| compound | symmetry | system | functional | remark | result | measured |
|---|---|---|---|---|---|---|
| rhombohedral Cd6ZnS7 (cadmium zinc sulfide) | R3m | - | HSE | - | formation energy -0.8 eV atom⁻¹ | - |
| trigonal ordered ZnS0.5Te0.5 | P3m1 | - | PBE0 | - | calculated band gap 1.9 eV | ZnS0.5Te0.5 (alloy): band gap 2.36 eV |
| MnP-type vanadium monosulfide | - | - | HISS | - | calculated band gap 0.0 eV | - |
| cubic lithium oxide (Li2O) | Fm-3m | +3% uniaxial strain along [001] | r²SCAN | - | strain energy Es 4.712 meV/atom; σ (uniaxial, tension positive) 6.279 GPa | - |
| orthorhombic ordered Sc0.25Ga0.5Al0.25N | Cmmm | +2% biaxial strain in the (010) plane | GGA-PBEsol | without LO-TO splitting | highest-frequency Γ mode without LO–TO splitting 673 cm-1 | - |
| trigonal TaWN (tantalum tungsten nitride) | P31m | - | MACE-MPA-0 (machine-learned potential) | - | formation energy -0.5 eV atom⁻¹ | - |
| tetragonal Sr4ZnS5 (strontium zinc sulfide) | I4/mmm | - | HSE | - | average volume per atom 26 Å3/atom | - |
| orthorhombic HfVCSi | Pmn2_1 | - | HSE12s | - | calculated band gap 0.0 eV | - |
| rhombohedral Mo-Ru-Co compound MoRu4Co | R3 | -0.8% biaxial strain in the (0001) plane | DFT-LDA | - | calculated band gap 0.0 eV | - |
| Ta2Rh2In | I4/mmm | - | r²SCAN | - | average volume per atom 17 Å3/atom | - |
| trigonal LiIrSe2 (lithium iridium selenide) | P-3m1 | - | PET-OMat-S (machine-learned potential) | - | single-crystal elastic constant C44 25.18 GPa; ν (Hill average) 0.266; isotropic aggregate VP 3.607 km s⁻¹; transverse elastic wave velocity in the polycrystal 2.036 km s⁻¹; elastic-constant Debye temperature TD 255.3 K | - |
| D022 TaNi3 | I4/mmm | - | HSE | without LO-TO splitting | highest-frequency Γ mode without LO–TO splitting 260 cm-1 | - |
| FeCo2Zn | Fm-3m | - | TM | - | DOS near EF (about ±0.2 eV) 0.760 states/eV per atom; mean magnitude of the group velocity on the Fermi surface 2.687 10⁵ m/s; spin polarisation near the Fermi level -47.56 %; maximum local spin moment 2.615 Bohr magnetons | - |
| trigonal CrNiSe2 (chromium nickel selenide) | P-31m | - | PET-OMat-S (machine-learned potential) | not the ground state | formation energy -0.3 eV atom⁻¹ | - |
| SiGe | P3m1 | at 1.5 GPa | GFN1-xTB (tight binding) | - | calculated band gap 0.4 eV | Si0.5Ge0.5 (alloy, amorphous): optical gap 1.45 eV (film, hydrogenated a-Si,Ge:H, about 50 at.% Ge, glow discharge, Tauc plot) |
| tetragonal Ba2HFCl2 | P-4m2 | - | optPBE-vdW | - | formation energy -2.7 eV atom⁻¹ | - |
| La2AlTe | Cmcm | on the lattice of La2InTe | HSE | without LO-TO splitting | highest-frequency Γ mode without LO–TO splitting 257 cm-1 | - |
| In5PAsSb3 | R3m | - | DFT-LDA | - | formation energy -0.1 eV atom⁻¹ | - |
| tetragonal Zn-Y compound ZnY2 | P4/mmm | - | GGA-PBEsol | - | intrinsic resistivity at 300 K 83 uOhm cm | - |
| rhombohedral ZrNb2C2 (zirconium niobium carbide) | R-3m | - | r²SCAN | - | average volume per atom 14 Å3/atom | - |
| monoclinic AgCdCl3 (silver cadmium chloride) | C2/m | - | GGA-PBEsol | - | orientationally averaged electronic relative permittivity εr,∞ 3.988; directionally averaged long-wavelength refractive index 1.997 | - |
| La2RhCuC | P4/mmm | - | PET-MAD-S 1.6 (machine-learned potential) | without LO-TO splitting | highest-frequency Γ mode without LO–TO splitting 745 cm-1 | - |
| Ga2Al4AsSb5 | P3m1 | - | GGA-PBEsol | - | single-crystal elastic constant C33 108.8 GPa; single-crystal elastic constant C44 27.43 GPa; ν (Hill average) 0.264; Vickers hardness HV from an empirical formula 4.682 GPa; isotropic aggregate VP 4.576 km s⁻¹; transverse elastic wave velocity in the polycrystal 2.590 km s⁻¹ | - |
| orthorhombic V-Li compound V3Li | Cmmm | - | GGA-PBEsol | - | formation energy 0.2 eV atom⁻¹ | - |
| trigonal Nb-W-Mo compound Nb4W2Mo3 | P-3m1 | - | GGA-PBEsol | without LO-TO splitting | highest-frequency Γ mode without LO–TO splitting 248 cm-1 | - |
| rhombohedral ordered Ba0.5Sr0.5Te | R3m | - | r²SCAN | - | a-axis length 4.766 Å; c-axis length 24.95 Å; density ρ 4.873 g cm⁻³; average nearest-neighbor distance 3.404 Å | - |
| monoclinic BiAlO3 (bismuth aluminum oxide) | Cm | - | revPBE0 | - | highest zone-center phonon frequency of the computed cell 756.0 cm-1 | - |
| orthorhombic ZrMo2Si6 (zirconium molybdenum silicide) | C222 | - | WC | doubtful: the average over energy may be far from the value at the Fermi level itself, and can even change the other way | DOS near EF (about ±0.2 eV) 0.300 states/eV per atom | - |
| Pt5Au | P2/m | - | EAM (force field) | - | average volume per atom 15 Å3/atom | - |
| rhombohedral Pt-Ni compound PtNi | R-3m | +1% biaxial strain in the (11-20) plane | DFT-LDA | - | DOS near EF (about ±0.2 eV) 1.665 states/eV per atom; mean magnitude of the group velocity on the Fermi surface 3.087 10⁵ m/s; spin polarisation near the Fermi level -61.99 %; maximum local spin moment 0.747 Bohr magnetons; strain energy Es 3.612 meV/atom; average in-plane normal stress (+ tensile, − compressive) 4.420 GPa | unstrained Ni0.5Pt0.5 (alloy, Fm-3m): ordered moment 0.28 μB (for Ni, magnetic diffuse neutron scattering) |
| monoclinic CaClI | C2/m | at 2 GPa | HSE06+D3 | without LO-TO splitting | highest-frequency Γ mode without LO–TO splitting 254 cm-1 | - |
| orthorhombic calcium orthogermanate (Ca2GeO4) | Pbam | - | r²SCAN | - | harmonic mean of the directional hole effective masses 1.972 mₑ | - |